Simulation summary

B<sub>6</sub>NP<sub>4</sub>As in #156 was studied in DFT (LDA) (remark: doubtful: it includes the strain energy of another functional's geometry), where its ΔE<sub>f</sub> equals -0.26 eV per atom.
Within RPA@r2SCAN, RuIn<sub>2</sub> in #123 is found to have a ΔE<sub>f</sub> of -0.12 eV per atom.
Within HSE06+D3(BJ), NbSnS4 in P2/m is found to have a volume of 20.4 Å³/atom.
Zr<sub>2</sub>CrRh in #65 was studied in DFT-PBEsol, where its volume equals 16.7 Å³/atom.
Within evGW@r2SCAN, BaCaTi2O6 in Pmm2 is found to have a computed E<sub>g</sub>^dir of 5.208 eV.
Within r2SCANh, IrAsTe in #29 (under uniaxial strain of -2.25% in the [010] direction, other dimensions fixed) is found to have a strong-absorption edge at α = 10 × 10⁴ cm⁻¹ of 2.489 eV, an optical reflectance for 589 nm light of 41.06 %, a refractive index at a wavelength of 589 nm of 4.566, a k (589 nm) of 0.061, a refractive index at a wavelength of 193 nm of 2.042 and a k (193 nm) of 2.849.
MgLaZn2In in C2 was studied in DFT-PBEsol, where its DOS within ~0.4 eV of E<sub>F</sub> equals 0.569 states/eV per atom and its total energy with respect to the I-4m2-ordered phase equals 21.04 meV/atom.
Within DFT-r2SCAN, Ag2CuIn in P3m1 is found to have a ΔE<sub>f</sub> of 0.12 eV per atom.
Within DFT-HSE06, HfZrTiWS<sub>8</sub> in #10 is found to have a computed VBM–CBM gap of 0.00 eV.
Within DFT-HSE06, LiAg<sub>2</sub>TlSe<sub>2</sub> in #164 is found to have a computed VBM–CBM gap of 0.84 eV.
CdGeTe2 in P4/mmm was studied in DFT-r2SCAN, where its volume equals 27.4 Å³/atom.
LaMoN<sub>3</sub> in #11 (+1% (001) biaxial strain) was studied in GAM (remark: doubtful), where its hole eff. mass (directional harmonic avg.) equals 1.714 mₑ.
Al3BN2P2 in P3m1 was studied in PBEsol+D3(BJ), where its DOS within ~0.2 eV of E<sub>F</sub> equals 0.051 states/eV per atom.
BaCa<sub>6</sub> in #148 was studied in HSEsol, where its computed VBM–CBM gap equals 0.00 eV.
Within r2SCAN+rVV10, ZrMo<sub>2</sub>Se<sub>8</sub> in #164 is found to have a computed VBM–CBM gap of 0.36 eV.
Within GAM, Hf2Pt6B in Fm-3m is found to have a DOS within ~0.2 eV of E<sub>F</sub> of 0.902 states/eV per atom.
Within MACE-MPA-0 (machine-learned potential), SrAlB<sub>2</sub>O<sub>6</sub> in #148 is found to have a K<sub>0</sub> of 97 GPa.
Within DFT-r2SCAN, Ag2HfSe3 in C2/m is found to have a volume of 23.8 Å³/atom.
Within r2SCAN+D3(BJ), C<sub>6</sub>H<sub>6</sub>BrN in #11 (under an applied pressure of 1.5 GPa) is found to have a volume of 9.9 Å³/atom. In experiments on C6H6BrN (P21/m) at ambient pressure, the volume is 11.43 Å³/atom (120 K, diffraction).
HgSn2Se3 in I4/mmm was studied in DFT-HSE06, where its computed VBM–CBM gap equals 0.00 eV.
Within HSE06+D3(BJ), C<sub>3</sub>H<sub>9</sub>IGe in #11 (constrained to the C<sub>3</sub>H<sub>9</sub>ISn lattice) is found to have a computed VBM–CBM gap of 5.16 eV.
CoCu in #221 was studied in AM05, where its DOS within ~0.2 eV of E<sub>F</sub> equals 0.897 states/eV per atom, its mean Fermi speed equals 3.217 10⁵ m/s, its electron spin polarization in an energy window around E<sub>F</sub> equals -68.43 % and its maximum local spin moment equals 1.420 Bohr magnetons.
Within DFT-r2SCAN, Ta<sub>3</sub>NbW<sub>2</sub>C<sub>3</sub> in #156 (P3m1 configuration, 25% heteroatomic pairs) is found to have a volume of 13.4 Å³/atom.
Within DFT-HSE06, MgCu<sub>2</sub>TiSe<sub>4</sub> in #82 is found to have a ΔE<sub>f</sub> of -0.89 eV per atom.
K<sub>2</sub>CdCl<sub>4</sub> in #12 was studied in DFT-r2SCAN (remark: without LO-TO splitting), where its top zone-centre optical mode equals 239 cm⁻¹.
YScGaN3 in Imm2 was studied in r2SCAN+rVV10, where its computed E<sub>g</sub>^dir equals 2.057 eV.
Within DFT (LDA), VSnO<sub>4</sub> in #109 (spiral order, spins rotating in 90° steps) is found to have a DOS within ~0.4 eV of E<sub>F</sub> of 0.424 states/eV per atom, a maximum local spin moment of 0.806 Bohr magnetons and an energy with respect to the calculation started from parallel spins of 45.84 meV per V atom.
PbLa<sub>2</sub>ZrO<sub>6</sub> in #155 was studied in r2SCAN+rVV10, where its ΔE<sub>f</sub> equals -2.90 eV per atom.
AgAu<sub>3</sub>O<sub>4</sub> in #2 (P-1 configuration, 46% heteroatomic pairs) was studied in DFT-r2SCAN, where its lattice constant a equals 6.715 angstrom, its lattice constant b equals 6.724 angstrom, its unit cell dimension c equals 6.769 angstrom, its mass density equals 10.06 g/cc and its average nearest-neighbour interatomic distance equals 2.013 angstrom.
Within HSE06+D3, C<sub>3</sub>H<sub>12</sub>AlN in #160 (under an applied pressure of 2 GPa) is found to have a computed VBM–CBM gap of 6.78 eV.
Within DFT-HSE06, KBa<sub>2</sub>O<sub>6</sub>Br in #148 (constrained to the KBa<sub>2</sub>O<sub>6</sub>I lattice) is found to have a strong-absorption edge at α = 10 × 10⁴ cm⁻¹ of 4.907 eV, an optical reflectance for 589 nm light of 8.756 %, a refractive index at a wavelength of 589 nm of 1.841, a k (589 nm) of 0.000, a refractive index at a wavelength of 193 nm of 2.106 and a k (193 nm) of 0.008.
BaSrSn4 in P2/m was studied in DFT-r2SCAN, where its DOS within ~0.2 eV of E<sub>F</sub> equals 0.055 states/eV per atom.